Simulation summary

Within DFT-PBEsol, a film with its surfaces parallel to the (110) planes of Fe1 Ta1 Zr2 (thickness: approx. 9 Å) is found to have a unit cell dimension a of 4.376 Å, a b of 7.418 Å, a nearest-neighbor distance averaged over all atoms of 2.601 Å and a z_max − z_min of the atomic positions of 6.740 Å. rocksaline MgWN2 was studied in PET-OMAD-S (machine-learned potential), where its volume equals 9.6 Å^3/atom. A neutral Zn vacancy in RuCuZn2 (space group P4/mmm) (32-atom cell, from the pure elements) was studied in DFT-PBEsol, where its formation enthalpy equals 2.43 eV. An aluminum-for-gallium substitution (Al_Ga) (site 5 of 8) in As5 Ga8 P2 Sb1 (space group Pm) (1/16 substitution) was studied in DFT-HSE06 (remark: doubtful: it includes the strain energy of another functional's geometry), where its energy of substitution equals -0.31 eV. Ga1 In3 P2 Sb2 (space group Amm2) was studied in GAM, where its K_0 equals 42 GPa. L12 TiAl3 (space group Pm-3m) was studied in DFT-HSE06, where its density of states within about 0.4 eV of the Fermi energy equals 0.449 states/eV per atom. The (010) surface plane of Cs2 F4 H2 Si1 (space group C2/m) (d_slab = 11.8 Å) was studied in WC, where its CBM depth below vacuum equals 1.50 eV. Within WC, Cu2ZnSiSe4 (space group Pmn21) is found to have a computed max. energy gap near E_F of 0.420 eV and a computed gap between the highest occupied and lowest unoccupied levels of 0.420 eV. Measurements on Cu2ZnSiSe4 (Pmn21) find a band gap of 2.35 eV (roughly, a direct gap, at room temperature, by electrolyte electroreflectance, on a single crystal). Within rVV10, a bismuth-for-tellurium substitution (Bi_Te) (site 3 of 3) in Ga2 In4 Se3 Te3 (space group P3m1) (1/9 substitution) is found to have an energy of substitution of 1.24 eV. Within DFT-r2SCAN, a barium-for-lanthanum substitution (Ba_La) in Al1 Ge3 La2 Pt4 (space group P-4m2) (1/8 substitution) is found to have a unit cell dimension a of 4.371 Å, a c of 10.24 Å, a mean distance between the dopant and its 16 nearest neighbours of 3.382 Å and a ΔV_atom/V_atom of 0.861 %. Within DFT-r2SCAN, Ni substituting for Ru in RuFeIr6 (space group P4/mmm) (1 in 4) (remark: doubtful) is found to have an energy of substitution of 0.56 eV. Within DFT-r2SCAN, a chlorine-for-tellurium substitution (Cl_Te) in Al1 Cu2 Se2 Te1 (space group Cm) (1/6 substitution) is found to have an energy of substitution of -1.16 eV. Within TM, Hf1 S2 Se1 Sn2 Te3 (space group P1) (remark: doubtful: it includes the strain energy of another functional's geometry) is found to have a ΔH_f of -0.54 eV/atom. A gallium-for-vanadium substitution (Ga_V) (next to 6 Se) in Hf3 Se9 Te1 V2 (space group P3m1) (1/6 substitution) was studied in DFT-r2SCAN, where its density of states within about 0.4 eV of the Fermi energy equals 0.256 states/eV per atom, its spin polarization P close to the Fermi level equals 65.49 %, its total spin moment per cell equals 4.492 μB and its largest on-site spin moment equals 1.513 μB. Within DFT-r2SCAN, As4 Br1 K1 O6 (space group P6/mmm) is found to have a computed max. energy gap near E_F of 3.584 eV and a computed gap between the highest occupied and lowest unoccupied levels of 3.584 eV. Neutral carbon on the nitrogen site (C_N) in C3 N1 (space group Cmmm) (32-atom supercell) was studied in HLE16 (remark: doubtful: the moment doesn't fit the electron count, so bands are partly filled on this k-mesh), where its total spin moment per cell equals 0.552 μB and its largest on-site spin moment equals 0.342 μB.